tetragonal LaCu₂Zn₂ [I4/mmm, No. 139]; r2SCAN+D3(BJ); formation energy: -0.22 eV/atom
V5Al [Cmmm]; HISS; lowest zone-center optical phonon frequency (negative if imaginary): 155.4 cm⁻¹
rhombohedral La₂PtTe [R3̄m, No. 166]; hybrid DFT (HSE06) (remark: without LO-TO splitting); highest phonon wavenumber at q = 0 (without LO–TO splitting): 142 cm⁻¹
rhombohedral SnCd₃SSe₃ [R3m, No. 160]; SevenNet-l3i5 (machine-learned potential) (remark: without LO-TO splitting); highest phonon wavenumber at q = 0 (without LO–TO splitting): 203 cm⁻¹
rhombohedral Mo₂SSeTe₂ [R3m, No. 160], -2.4% biaxial strain in the (0001) plane; rVV10; avg. in-plane stress (+ = tension): -4.485 GPa
tetragonal ordered Cd₀.₂₅Zn₀.₇₅Te [P4̄m2, No. 115]; DFT (r2SCAN); formation energy: -0.56 eV/atom
Fe3Co4Ga [P4/mmm]; DFT (r2SCAN); lowest zone-center optical phonon frequency (negative if imaginary): 161.6 cm⁻¹
Sn2PtS3Se3 [P3m1], at 2 GPa; HSE06+D3(BJ); theoretical direct band gap: 1.707 eV
tetragonal Y₃Pd₂Zn [P4/mmm, No. 123]; DFT-PBEsol; formation energy: -0.70 eV/atom
hexagonal TiRuAl [P6̄2m, No. 189]; hybrid DFT (HSE06); DOS within ~0.2 eV of EF: 0.699 states/eV per atom
rock-salt PbTe, +1.2% uniaxial strain along [111]; DFT (r2SCAN) (remark: without LO-TO splitting); highest phonon wavenumber at q = 0 (without LO–TO splitting): 21 cm⁻¹; vs experiment: unstrained PbTe (Fm-3m): highest zone-centre phonon 31.69 cm⁻¹ (300 K, zone-centre TO phonon)
rhombohedral LiN₃ [R3̄m, No. 166]; hybrid DFT (HSE06); theoretical band gap Eg: 5.12 eV
LaLu3S4F4 [Imm2]; DFT (r2SCAN); lowest zone-center optical phonon frequency (negative if imaginary): 57.39 cm⁻¹; average ε∞: 5.340; long-wavelength index of refraction (isotropic average): 2.311
rhombohedral In₃Te₄ [R3̄m, No. 166]; rVV10; volume per atom: 32.4 Å^3/atom
orthorhombic TiNbRu₃Ga [Amm2, No. 38], +3% uniaxial strain along [001]; DFT (r2SCAN); lattice constant a: 3.100 Å; lattice constant b: 4.264 Å; c-axis lattice parameter: 13.38 Å; mass per unit volume: 9.644 g/cm^3; mean nearest-neighbor separation: 2.637 Å; minimum first-shell distance around Nb: 2.637 Å
monoclinic Sc₃H₂FBr₃I₃ [Cm, No. 8]; HSE06+D3(BJ); VRH shear modulus G: 20.42 GPa; E_Hill: 51.75 GPa; highest zone-center phonon frequency of the computed cell: 1044 cm⁻¹; enthalpy of mixing ΔH_mix from the R3m end members ScHBrI and ScFBrI: 0.238 meV atom⁻¹; Hill-averaged Poisson ratio: 0.267
tetragonal Mg₄Zn₃O₇ [I4/mmm, No. 139]; DFT-PBEsol; directionally averaged hole effective mass (harmonic mean): 1.181 m_0; VRH shear modulus G: 98.11 GPa; E_Hill: 247.3 GPa; elastic constant C11: 315.2 GPa; elastic constant C12: 79.36 GPa
tetragonal PH₄Br [P4/nmm, No. 129], +1.5% shear strain between [100] and [001]; HSE06+D3; lowest zone-center optical phonon frequency (negative if imaginary): 62.45 cm⁻¹
tetragonal Ti₂CoAl₃ [P4/mmm, No. 123]; HISS (remark: without LO-TO splitting); highest phonon wavenumber at q = 0 (without LO–TO splitting): 395 cm⁻¹
rhombohedral ZrCoGe₂Si₂ [R3m, No. 160]; DFT-PBEsol; DOS within ~0.2 eV of EF: 0.285 states/eV per atom; VRH shear modulus G: 70.62 GPa; E_Hill: 180.7 GPa; elastic constant C11: 199.6 GPa; elastic constant C12: 107.5 GPa; elastic constant C13: 82.77 GPa
trigonal Al₂BAs₃ [P3m1, No. 156], +1% uniaxial strain along [0001], other dimensions held; HSEsol; theoretical direct band gap: 1.165 eV
Cs2CdO2 [I4/mmm], on the lattice of Rb2CdO2; M11; theoretical direct band gap: 8.095 eV
tetragonal ScHfCu₂ [I4/mmm, No. 139]; hybrid DFT (HSE06); DOS within ~0.2 eV of EF: 0.603 states/eV per atom; mean Fermi velocity ⟨vF⟩: 4.663 10⁵ m/s
LuIn3GaN5 [R3m]; AM05; electron effective mass m*: 0.07 m_0
tetragonal TiSnO₄ [I4̄m2, No. 119], 1 + 1 superlattice; DFT-PBEsol (remark: doubtful: two programs disagree under PBEsol); lattice thermal conductivity at room temperature, averaged over x, y and z: 8.462 W/(m·K); κL (⊥ c, 300 K): 10.36 W/(m·K); lattice thermal conductivity in the c direction at room temperature: 4.673 W/(m·K); average lattice thermal conductivity of the isotopically pure crystal at room temperature: 8.514 W/(m·K)
tetragonal TiNbSb [I4mm, No. 107]; MACE-MPA-0 (machine-learned potential); formation energy: -0.32 eV/atom
tetragonal LaNi₂P₂ [I4/mmm, No. 139], at 7.5 GPa; optB88-vdW; DOS within ~0.2 eV of EF: 0.361 states/eV per atom
orthorhombic Nb₃Mo₅ [Cmmm, No. 65]; hybrid DFT (HSE06); theoretical band gap Eg: 0.00 eV
monoclinic Ti₃W₅ [C2, No. 5]; DFT-PBEsol (remark: without LO-TO splitting); highest phonon wavenumber at q = 0 (without LO–TO splitting): 283 cm⁻¹
Pb3SnS4 [R-3m], at 8 GPa; DFT (r2SCAN); lattice constant a: 4.043 Å; c-axis lattice parameter: 39.65 Å; mass per unit volume: 7.710 g/cm^3; mean nearest-neighbor separation: 2.849 Å; minimum first-shell distance around Pb: 2.874 Å; maximum distance from Pb to its first-shell neighbors: 2.883 Å
cubic ZrRu₃C [Pm3̄m, No. 221]; optB86b-vdW (remark: without LO-TO splitting); highest phonon wavenumber at q = 0 (without LO–TO splitting): 535 cm⁻¹
orthorhombic CaSnO₃ [Cmcm, No. 63], -1% uniaxial strain along [100]; GW (G0W0@PBEsol); theoretical band gap Eg: 4.36 eV; vs experiment: unstrained CaSnO3 (Pnma): optical gap 4.44 eV (at an unstated temperature)